Formula, Space group, System, experimental value, Functional, Remark, Result
ordered MgSe0.25Te0.75, No. 8, +3% biaxial (001) strain at constant perpendicular cell length, -, DFT-PBEsol, -, E_strained − E_unstrained 14.45 meV/atom; average in-plane stress (σxx + σyy)/2 (tensile > 0) 2.291 GPa
Li2CoCuO4, No. 119, -, -, DFT-PBEsol, -, density of electronic states g(E) within roughly 0.2 eV on either side of the Fermi level 0.620 states/eV per atom; spin polarization around the Fermi energy -44.68 %
SnSiF8, -, sheet, -, DFT (r2SCAN), -, ionization potential (IP) 11.20 eV
Rb2O6IBr, R3m, "+1.5% biaxial strain in the (10-10) plane, other dimensions held", -, DFT-PBEsol, -, E_strained − E_unstrained 1.176 meV/atom; average in-plane stress (σxx + σyy)/2 (tensile > 0) 0.658 GPa
K2OsCl3Br3, No. 42, -, -, DFT (r2SCAN), -, computed bandgap energy 0.00 eV
ZrMo3S8, No. 25, "(010) biaxial strain, ε = +1.2%", -, rev-vdW-DF2, "doubtful: the average over energy may be far from the value at the Fermi level itself, and can even change the other way", density of electronic states g(E) within roughly 0.4 eV on either side of the Fermi level 0.308 states/eV per atom
BaReO3, P63mc, +2% biaxial strain in the (0001) plane, -, DFT-PBE, -, density of electronic states g(E) within roughly 0.2 eV on either side of the Fermi level 0.489 states/eV per atom
Zn6Te5S, P31m, -, -, Stillinger-Weber (force field), -, Voigt–Reuss–Hill shear modulus 25.11 GPa; E_VRH 66.90 GPa; elastic tensor component C11 104.5 GPa; elastic tensor component C12 52.23 GPa; elastic tensor component C13 45.29 GPa; elastic tensor component C33 102.4 GPa
Ti2TaWCo8, No. 160, "(0001) biaxial strain, ε = +2%", -, EAM (force field), -, average volume per atom 13.3 A^3/atom
AuCuF2, No. 160, under 1.5 GPa, -, DFT-PBE, -, cell parameter a 2.891 angstrom; c 22.75 angstrom; crystal density 9.032 g/cm³; mean nearest-neighbor separation 2.056 angstrom; average distance from the F site to the atoms in its nearest-neighbour shell 2.123 angstrom
ordered Sc0.5In0.5N, No. 166, uniaxial [0001] strain of -0.75%, -, DFT-PBE, -, ⟨ε⊥⟩ 0.147 %
Sc5InN6, C2/m, -, -, DFT (r2SCAN), -, computed bandgap energy 1.00 eV
InGaO3, No. 8, -, InGaO3 (P63/mmc): volume 11.42 Å³/atom (diffraction), DFT-PBEsol, -, average volume per atom 12.0 A^3/atom
N-phase NaNbO3, -, -, "a = 5.486, c = 13.73 Å (84 K, diffraction); NaNbO3 (orthorhombic, Pbcm): density 4.55 g/cm³", DFT (LDA), -, cell parameter a 5.413 angstrom; c 13.56 angstrom; crystal density 4.744 g/cm³
AgAuCd2Bi2, No. 160, "(0001) biaxial strain, ε = -1%", -, WC, -, density of electronic states g(E) within roughly 0.2 eV on either side of the Fermi level 0.359 states/eV per atom
wüstite (FeO), -, -, -, LDA (VWN), -, net magnetization 2.00 μB/atom